DFT results

1. Si2CGe (R3m, no. 160): rSCAN density of states within about 0.4 eV of the Fermi level 0.080 states/eV per atom
2. MgPtO2 (R-3m), neutral Pt-on-Mg antisite, 28-atom cell: optB88-vdW density of states within about 0.4 eV of the Fermi level 0.633 states/eV per atom
3. Pb3Ge8C (Pm, no. 6), point defect P_Ge (site 7 of 8), x_P = 12.5%: DFT-PBEsol density of states within about 0.4 eV of the Fermi level 0.348 states/eV per atom
4. PtPdGeSi (Pmn2_1, no. 31), point defect Ga_Ge, x_Ga = 25%: DFT-r2SCAN density of states within about 0.4 eV of the Fermi level 0.238 states/eV per atom
5. Ti3NbN4 (Cmmm, no. 65), point defect C_N (next to 1 Nb and 5 Ti), x_C = 25%: DFT-r2SCAN density of states within about 0.4 eV of the Fermi level 0.354 states/eV per atom
6. TiNbAl6 (C2/m, no. 12), neutral point defect Nb_Al (next to 8 Al, 3 Nb and 1 Ti), supercell size: 24 atoms: DFT (LDA) density of states within about 0.4 eV of the Fermi level 0.375 states/eV per atom
7. Sr2Pd2In (C2/c), Ag substituting for Pd, 25% Ag: DFT-PBEsol density of states within about 0.4 eV of the Fermi level 0.530 states/eV per atom
8. TiTaNbC3 (I4mm, no. 107), neutral point defect Vac_Ta, supercell size: 30 atoms: DFT-PBE density of states within about 0.4 eV of the Fermi level 0.270 states/eV per atom
9. Mg14AlBi (P-6m2, no. 187), neutral point defect Vac_Mg (next to 1 Al, 1 Bi and 10 Mg), supercell size: 32 atoms: DFT-PBE density of states within about 0.4 eV of the Fermi level 0.449 states/eV per atom
10. WC-type niobium nitride, point defect Bi_Nb, sublattice concentration 1/18: DFT-PBE (remark: doubtful: the average over energy may be far from the value at the Fermi level itself, and can even change the other way) density of states within about 0.4 eV of the Fermi level 0.141 states/eV per atom
11. NbMoS4, two-dimensional (2D) nanosheet: r²SCAN+rVV10 (remark: doubtful) density of states within about 0.4 eV of the Fermi level 0.429 states/eV per atom
12. PtPdTe2S2 (Pm), Br substituting for S (next to 2 Pd and 1 Pt), 1 in 8: optB88-vdW density of states within about 0.4 eV of the Fermi level 0.389 states/eV per atom
13. Hf6TaWC8 (I4/mmm): DFT-r2SCAN density of states within about 0.4 eV of the Fermi level 0.230 states/eV per atom, energy of mixing from Hf3TaC4 and Hf3WC4 in the P4/mmm structure -3.495 meV/atom
14. TaNb3N4 (Pmm2): rev-vdW-DF2 density of states within about 0.4 eV of the Fermi level 0.200 states/eV per atom
15. TiMo3Te8 (Pm), Bi substituting for Te (site 3 of 8), 12.5% Bi: DFT (LDA) density of states within about 0.4 eV of the Fermi level 0.573 states/eV per atom
16. Zr6CN5 (P2/m, no. 10): DFT-r2SCAN density of states within about 0.4 eV of the Fermi level 0.298 states/eV per atom
17. Mn2Al5 (P4/mbm, no. 127), point defect Zn_Mn, x_Zn = 25%: DFT-PBEsol density of states within about 0.4 eV of the Fermi level 0.470 states/eV per atom, spin polarisation near the Fermi level -17.45 %, net spin moment of the cell 5.125 μB, largest spin moment on one atom 1.993 μB
18. Sn2S2SeTe (P3m1, no. 156), neutral point defect Vac_Te, supercell size: 24 atoms: PBE+D3(BJ) density of states within about 0.4 eV of the Fermi level 0.295 states/eV per atom
19. MnB2 (manganese diboride) (P6/mmm, no. 191): DFT-PBEsol density of states within about 0.4 eV of the Fermi level 0.261 states/eV per atom, largest spin moment on one atom 2.117 μB; vs expt.: ordered moment 2.6 μB (powder, for Mn, neutron diffraction)
20. ReSnS2Te2 (Imm2): DFT-PBEsol density of states within about 0.4 eV of the Fermi level 0.403 states/eV per atom
21. MoReS4 (Pmmn, no. 59): DFT-PBE density of states within about 0.4 eV of the Fermi level 0.408 states/eV per atom
22. hexagonal Laves phase zirconium dialuminide: DFT-PBE density of states within about 0.4 eV of the Fermi level 0.373 states/eV per atom
23. Pt2GeSi (Pmc21), Sb substituting for Ge, 1 in 8: DFT-r2SCAN density of states within about 0.4 eV of the Fermi level 0.248 states/eV per atom
24. Ti2CN (P4/mmm, no. 123), neutral point defect Vac_N, supercell size: 32 atoms: DFT-r2SCAN density of states within about 0.4 eV of the Fermi level 0.292 states/eV per atom
25. Be5Fe2Al4 (C2/m, no. 12): vdW-DF-cx density of states within about 0.4 eV of the Fermi level 0.381 states/eV per atom
26. BaMo6S8 (R-3): DFT (LDA) density of states within about 0.4 eV of the Fermi level 0.493 states/eV per atom
27. Hf4TaC5 (I4/m, no. 87): DFT-r2SCAN density of states within about 0.4 eV of the Fermi level 0.163 states/eV per atom
28. YRu3B2 (P6/mmm, no. 191): DFT-r2SCAN density of states within about 0.4 eV of the Fermi level 0.614 states/eV per atom
29. Hf4C3N (Pm-3m, no. 221): optB86b-vdW density of states within about 0.4 eV of the Fermi level 0.176 states/eV per atom, energy of mixing from HfN and HfC in the Fm-3m structure -56.19 meV/atom
30. α-tin monoxide: r²SCAN+rVV10 density of states within about 0.4 eV of the Fermi level 0.035 states/eV per atom
31. Ni4MnAl3 (Im-3m, no. 229): DFT-PBEsol (remark: not the ground state) density of states within about 0.4 eV of the Fermi level 0.594 states/eV per atom, spin polarisation near the Fermi level -25.57 %, shear modulus (Hill average) 71.75 GPa, Young's modulus (Hill average) 189.3 GPa, highest zone-centre vibration of the computed cell 363.8 cm⁻¹, largest spin moment on one atom 3.082 μB
32. PtPdNi2Si3Ge (Pm, no. 6): DFT (LDA) density of states within about 0.4 eV of the Fermi level 0.274 states/eV per atom